First-principles data

At the rigid-ion Morse (force field) level, cassiterite (SnO₂) (+2.4% shear strain between [001] and [100]) shows a lowest optical phonon at the zone centre (negative if imaginary) of 171.0 cm⁻¹.

According to PET-OMAD-S+D3(BJ) (machine-learned potential), LaTaO₄ (space group Cmc2₁, No. 36) (+4.5% shear strain between [100] and [010]) has an energy relative to the unstrained cell of 4.356 meV/atom and a shear stress of 2.271 GPa.

According to DFT-PBEsol, Ni3Ag3Sn2 (space group Pm) (remark: doubtful: it includes the strain energy of another functional's geometry) has an energy of formation of -0.01 eV per atom.

According to hybrid DFT (HSE06), ordered AlSb₀.₇₅As₀.₂₅ (space group P4̄3m, No. 215) (on the lattice of Ga4Sb3As) has a calculated smallest direct gap of 1.563 eV.

According to GFN1-xTB (tight binding), ordered W₀.₂₅Mo₀.₇₅S₂ (space group Pmm2, No. 25) (+1.5% biaxial strain in the (010) plane) (remark: doubtful: it relaxed to a cell whose proportions differ from the given one's by over 8%) has a volume of 18.0 Å³ per atom.

At the PET-MAD-S 1.6 (machine-learned potential) level, ordered In₀.₁Ga₀.₁Al₀.₈Sb (space group Cm, No. 8) shows an elastic Debye temperature of 256.3 K.

According to DFT-PBEsol, NaLaZr₂O₆ (space group I4̄2m, No. 121) (+2% biaxial strain in the (001) plane, other dimensions held) has a calculated smallest direct gap of 3.436 eV.

According to DFT-PBE, layered LiNiO₂ (space group R3̄m, No. 166) (+1.5% biaxial strain in the (0001) plane, other dimensions held) (remark: doubtful: the average over energy may be far from the value at the Fermi level itself, and can even change the other way) has a density of states within about 0.2 eV of the Fermi level of 0.604 states/eV per atom.

According to rev-vdW-DF2, SnGeSSe (space group Pmc21) has a mean electron mass of 0.30 electron masses.

According to PET-OMAD-S (machine-learned potential), ordered Hf₀.₅Zr₀.₂₅Ti₀.₂₅O₂ (space group P4̄m2, No. 115) (+1.6% biaxial strain in the (001) plane) has a volume of 13.4 Å³ per atom.

According to HSE03, HfSnSi₂O₈ (space group Immm, No. 71) has a calculated band gap of 4.20 eV.

According to DFT-PBE, ordered Mg₀.₅Zn₀.₅O (space group Cmmm, No. 65) has a volume of 12.8 Å³ per atom.

At the DFT (LDA) level, HgSiBi₂ (space group P3m1, No. 156) shows a density of states within about 0.2 eV of the Fermi level of 0.508 states/eV per atom and a mean Fermi velocity of 4.602 10⁵ m/s.

At the GW (G0W0 from PBE) level, Al3PSb2 (space group Imm2) shows a calculated band gap of 1.50 eV.

According to DFT (LDA), GeS₂ (space group P4₂/nmc, No. 137) (-3% biaxial strain in the (001) plane) has a volume of 20.3 Å³ per atom. As measured, unstrained GeS2 (I-42d) has a volume of 22.88 Å³/atom (diffraction).

At the rev-vdW-DF2 level, hexagonal BN shows a calculated band gap of 3.49 eV. Experiment gives it a band gap of 5.95 eV (hexagonal).